According to DFT (LDA), the (010) Li2Ga surface (Cmcm) (9.4 Å thick film) (remark: doubtful) has a DOS near EF (about ±0.2 eV) of 0.445 states/eV per atom.
At the optB88-vdW level, In4AsPO10 (P1) (remark: doubtful: it includes the strain energy of another functional's geometry) shows an In2PO5–In2AsO5 mixing energy (P-1 endmembers as reference) of 4.315 meV/atom.
At the MACE-MPA-0 (machine-learned potential) level, a neutral Ca-on-Sr antisite in Sr2CaO3 (P-3m1) (under -2.4% of biaxial strain in the (0001) plane ({111} on the underlying cubic axes), 24-atom cell, from the pure elements) shows a defect formation enthalpy ΔHf of -0.46 eV.
At the DFT-PBEsol level, a C(i)⁰ center in TaWMoN3 (P3m1) (24-atom host supercell) shows a DOS near EF (about ±0.4 eV) of 0.355 states/eV per atom.
According to MACE-MPA-0 (machine-learned potential), ZrTaNbN3 (Cm) has a compression modulus of 310 GPa.
At the DFT-r2SCAN level, Ni2ZnGa (P4/mmm) (remark: doubtful: it includes the strain energy of another functional's geometry) shows an enthalpy of formation of -0.33 eV per atom.
At the optB88-vdW level, Os (P6_3/mmc) shows a DOS near EF (about ±0.4 eV) of 0.613 states/eV per atom.
According to DFT-HSE06, the (001) surface of reidite (ZrSiO4) (I41/a) (13.3 Å film) has a calculated E_gap of 5.72 eV. Measurements on bulk ZrSiO4 (I41/amd) find a band gap of 7.1 eV (estimate from synchrotron-excited luminescence spectra).
According to PW91, the (11-20) Zn5S4Se surface (R3m) (7.8 Å thick film) has a valence band maximum below the vacuum level of 6.11 eV.
According to DFT-PBE, the (11-20) NiAs-type ZrTe surface (P6_3/mmc) (5.6 Å thick film) has a mean distance to the closest neighbouring atom of 2.841 angstrom, a separation of the film's two opposite outermost atomic planes of 4.209 angstrom and a separation of the closest pair of atoms of 2.769 angstrom.
At the rSCAN level, W2MoSi6 (C222) (remark: doubtful: it includes the strain energy of another functional's geometry) shows an enthalpy of formation of -0.30 eV per atom.
According to DFT-r2SCAN, the (11-20) surface of GaInO3 (R3c) (7.9 Å film) has a mean distance to the closest neighbouring atom of 1.940 angstrom, a separation of the film's two opposite outermost atomic planes of 6.940 angstrom and a separation of the closest pair of atoms of 1.860 angstrom.